First-principles data

Crystal & Symmetry & System & Functional & Remark & Result & expt. \\
\hline
Mo2Se3Te & - & sheet & DFT-PBEsol & doubtful & conduction band minimum below the vacuum level 3.60 eV & - \\
ordered GeS$_{0.5}$Se$_{0.5}$ & No. 11 & 2D sheet, 2 layers & HSE06@PBE & - & calculated energy gap 1.69 eV & bulk GeS0.5Se0.5 (alloy, Pnma): band gap = 1.28 eV (optical absorption) \\
PdNi2 & P-3m1 & - & DFT-PBEsol & without LO-TO splitting & highest-frequency Γ mode without LO–TO splitting 273 1/cm & - \\
AlGaInP$_3$ & No. 156 & - & DFT-PBE & - & calculated maximum bandgap in the neighbourhood of the Fermi energy 1.012 eV; calculated E$_{LUMO}$ − E$_{HOMO}$ 1.012 eV & - \\
ordered Hf$_{0.5}$Zr$_{0.5}$O$_2$ & No. 11 & neutral O vacancy (site 4 of 4), 24-atom cell, from the pure elements & DFT-PBE & doubtful: it includes the strain energy of another functional's geometry & formation energy 5.74 eV & - \\
CuP$_2$ (copper diphosphide) & No. 14 & (001) face, 10.3 Å film & DFT-PBE & doubtful: it includes the strain energy of another functional's geometry & surface energy σ 1.15 J/m2 & - \\
GeSiO4 & Cmmm & (100) surface, 9.1 Å film & WC & - & valence band maximum below the vacuum level 7.76 eV & - \\
GaAl2Sb3 & P3m1 & neutral Sb vacancy (next to 1 Al and 3 Ga), 24-atom cell & DFT (LDA) & doubtful & net spin magnetisation per cell 0.271 μB; highest spin magnetic moment among all atomic sites 0.017 μB & - \\
GeSi$_5$ (010) surface & No. 44 & 17.4 Å film, hydrogen-capped & PBE0@PBE & - & conduction band minimum below the vacuum level 3.18 eV & - \\
AsLaMn (100) surface & No. 129 & 10.0 Å film & DFT-PBEsol & - & calculated energy gap 0.00 eV & - \\
BeS$_2$Zn & No. 156 & neutral S on the Be site, under -3% of biaxial strain in the (0001) plane, 36-atom cell & DFT-PBE & - & avg. 1NN radial relaxation around the defect (+ outward, − inward) 0.281 Å; maximum host-atom displacement Δr$_{max}$ 0.322 Å & - \\
FeNi$_3$S$_4$ & - & 2D sheet & DFT-r2SCAN & doubtful & net magnetization 0.01 Bohr magnetons per atom & - \\